Calculated properties

compound & symmetry & case & method & result & expt. \\
\hline
La3Fe5SiO14 & P3 & - & PBE+U & unit-cell edge length a 8.253 Å; lattice parameter c 5.199 Å & - \\
Hf2ZrTaO8 & Pmm2 & +0.5% biaxial strain in the (001) plane & PBE & unit-cell edge length a 3.611 Å; b-axis length 3.614 Å; lattice parameter c 10.35 Å; crystal density 9.304 g/cc; nearest-neighbor distance averaged over all atoms 2.070 Å; shortest Ta nearest-neighbour distance 2.049 Å & - \\
wurtzite gallium(III) phosphide & P6$_{3}$mc, #186 & - & PBE & unit-cell edge length a 3.882 Å; lattice parameter c 6.395 Å; crystal density 4.008 g/cc; nearest-neighbor distance averaged over all atoms 2.381 Å; shortest P nearest-neighbour distance 2.381 Å; longest center-to-vertex distance in the P coordination polyhedron 2.392 Å & GaP (P63mc): a = 3.842, c = 6.335 Å (nanostructure, synchrotron X-ray diffraction); GaP (zincblende, F-43m): density = 4.13 g/cm³ (300 K) \\
Ta$_{2}$V$_{3}$Si & P6$_{3}$/mmc, #194 & +1.5% (0001) biaxial strain & r2SCAN & unit-cell edge length a 4.995 Å; lattice parameter c 8.246 Å; crystal density 10.12 g/cc; nearest-neighbor distance averaged over all atoms 2.612 Å; shortest Ta nearest-neighbour distance 2.922 Å; longest center-to-vertex distance in the Ta coordination polyhedron 3.117 Å & - \\
Mn$_{2}$GaSi & Pmn2$_{1}$, #31 & spin-polarized, FM & PBE & unit-cell edge length a 3.853 Å; b-axis length 5.675 Å; lattice parameter c 4.811 Å; crystal density 6.557 g/cc; nearest-neighbor distance averaged over all atoms 2.422 Å & - \\
LaCrGe3 & P63/mmc & -1.5% biaxial strain in the (11-20) plane & PBE & unit-cell edge length a 6.153 Å; lattice parameter c 5.672 Å; crystal density 7.218 g/cc; nearest-neighbor distance averaged over all atoms 2.609 Å; shortest Ge nearest-neighbour distance 2.479 Å; longest center-to-vertex distance in the Ge coordination polyhedron 2.657 Å & unstrained LaCrGe3 (P63/mmc): a = 6.198, c = 5.765 Å (polycrystal, 295 K, powder X-ray diffraction) \\
CdI2 & - & sheet & PBEsol & unit-cell edge length a 4.224 Å; nearest-neighbor distance averaged over all atoms 2.976 Å; vertical height h between the lowest and highest atoms 3.412 Å & - \\
wurtzite zinc telluride & - & under an applied pressure of 2 GPa & PBEsol & unit-cell edge length a 4.227 Å; lattice parameter c 6.965 Å; crystal density 5.947 g/cc; nearest-neighbor distance averaged over all atoms 2.595 Å; shortest Zn nearest-neighbour distance 2.595 Å; longest center-to-vertex distance in the Zn coordination polyhedron 2.599 Å & ZnTe (cubic, F-43m) at ambient pressure: density = 5.636 g/cm³ (single crystal, 298 K); ZnTe (hexagonal high-temperature form, P63mc) at ambient pressure: a = 4.31, c = 7.09 Å (high-temperature form, above 430 C) \\
Ge2SSe & R-3m & - & PBEsol & unit-cell edge length a 3.855 Å; lattice parameter c 18.86 Å; crystal density 5.259 g/cc; nearest-neighbor distance averaged over all atoms 2.706 Å & - \\
InGa3P3As & Amm2 & - & r2SCAN & unit-cell edge length a 3.967 Å; b-axis length 7.951 Å; lattice parameter c 11.26 Å; crystal density 4.598 g/cc; nearest-neighbor distance averaged over all atoms 2.392 Å & - \\
W$_{7}$Mo & P$\bar{4}$m2, #115 & uniaxial strain ε = -1.5% along [110] & r2SCAN & unit-cell edge length a 5.047 Å; lattice parameter c 5.052 Å; crystal density 17.85 g/cc; nearest-neighbor distance averaged over all atoms 2.591 Å; shortest W nearest-neighbour distance 2.523 Å; longest center-to-vertex distance in the W coordination polyhedron 3.116 Å & - \\
rock-salt copper(II) oxide & - & under an applied pressure of 4 GPa & PBEsol & unit-cell edge length a 4.151 Å; crystal density 7.386 g/cc; nearest-neighbor distance averaged over all atoms 2.076 Å; shortest O nearest-neighbour distance 2.076 Å; longest center-to-vertex distance in the O coordination polyhedron 2.076 Å; dilatation ΔV/V -1.724 % & CuO (tenorite, C2/c) at ambient pressure: density = 6450 kg/m³ \\
SnBiSbSe4 & R3m & -2% uniaxial strain along [0001] & r2SCAN & unit-cell edge length a 4.121 Å; lattice parameter c 38.77 Å; crystal density 6.687 g/cc; nearest-neighbor distance averaged over all atoms 2.837 Å; shortest Se nearest-neighbour distance 2.809 Å; longest center-to-vertex distance in the Se coordination polyhedron 3.412 Å & - \\
Ta5Ge3 & I4/mcm & -0.5% uniaxial strain along [110] & PBE & unit-cell edge length a 6.653 Å; lattice parameter c 12.12 Å; crystal density 13.90 g/cc; nearest-neighbor distance averaged over all atoms 2.645 Å; shortest Ge nearest-neighbour distance 2.565 Å; longest center-to-vertex distance in the Ge coordination polyhedron 3.030 Å & unstrained Ta5Ge3 (α, tetragonal, I4/mcm): a = 6.6, c = 12.01 Å \\
MoWTe$_{4}$ & C2/m, #12 & uniaxial strain ε = +3.6% along [010] & rev-vdW-DF2 & unit-cell edge length a 28.60 Å; b-axis length 3.663 Å; lattice parameter c 6.075 Å; crystal density 8.438 g/cc; nearest-neighbor distance averaged over all atoms 2.725 Å; shortest W nearest-neighbour distance 2.725 Å & - \\
Mg$_{2}$PdAg & P4/mmm, #123 & - & PBE & unit-cell edge length a 3.233 Å; lattice parameter c 6.643 Å; crystal density 6.286 g/cc; nearest-neighbor distance averaged over all atoms 2.796 Å; shortest Mg nearest-neighbour distance 2.764 Å; longest center-to-vertex distance in the Mg coordination polyhedron 3.537 Å & - \\
KLaAu4O8 & I-4 & - & PBEsol & unit-cell edge length a 6.210 Å; lattice parameter c 10.17 Å; crystal density 9.262 g/cc; nearest-neighbor distance averaged over all atoms 2.089 Å; shortest O nearest-neighbour distance 2.001 Å; longest center-to-vertex distance in the O coordination polyhedron 2.011 Å & - \\
Rb$_{3}$AgMnO$_{4}$ & C2/c, #15 & - & PBE+U & unit-cell edge length a 10.23 Å; b-axis length 9.979 Å; lattice parameter c 7.648 Å; interaxial angle β in the conventional cell 96.50 deg & - \\
Ta5TiC6 & Cmmm & +0.75% uniaxial strain along [100] & PBEsol & unit-cell edge length a 4.455 Å; lattice parameter c 4.418 Å; crystal density 13.08 g/cc; nearest-neighbor distance averaged over all atoms 2.188 Å; average transverse strain -0.119 % & - \\
Tl$_{4}$Ga$_{4}$SSe$_{7}$ & Pm, #6 & +3% (001) biaxial strain & rev-vdW-DF2 & unit-cell edge length a 7.058 Å; b-axis length 4.049 Å; lattice parameter c 15.91 Å; crystal density 6.141 g/cc; nearest-neighbor distance averaged over all atoms 2.561 Å; shortest S nearest-neighbour distance 2.635 Å & - \\
SnGeO4 & Cmmm & +1.5% uniaxial strain along [010] & PBE & unit-cell edge length a 6.543 Å; b-axis length 6.745 Å; lattice parameter c 3.073 Å; crystal density 6.253 g/cc; nearest-neighbor distance averaged over all atoms 1.956 Å; shortest O nearest-neighbour distance 1.917 Å & - \\
EuPt$_{5}$Bi & R$\bar{3}$, #148 & - & PBE+U & unit-cell edge length a 5.493 Å; lattice parameter c 31.76 Å & - \\
In6AlP4As3 & R3m & - & PBEsol & unit-cell edge length a 4.176 Å; lattice parameter c 71.77 Å; crystal density 4.892 g/cc; nearest-neighbor distance averaged over all atoms 2.530 Å & - \\
TiVO4 & I-4m2 & -0.75% biaxial strain in the (001) plane & LDA & unit-cell edge length a 3.693 Å; lattice parameter c 9.357 Å; crystal density 4.237 g/cc; nearest-neighbor distance averaged over all atoms 1.886 Å; shortest Ti nearest-neighbour distance 1.895 Å; longest center-to-vertex distance in the Ti coordination polyhedron 2.000 Å & - \\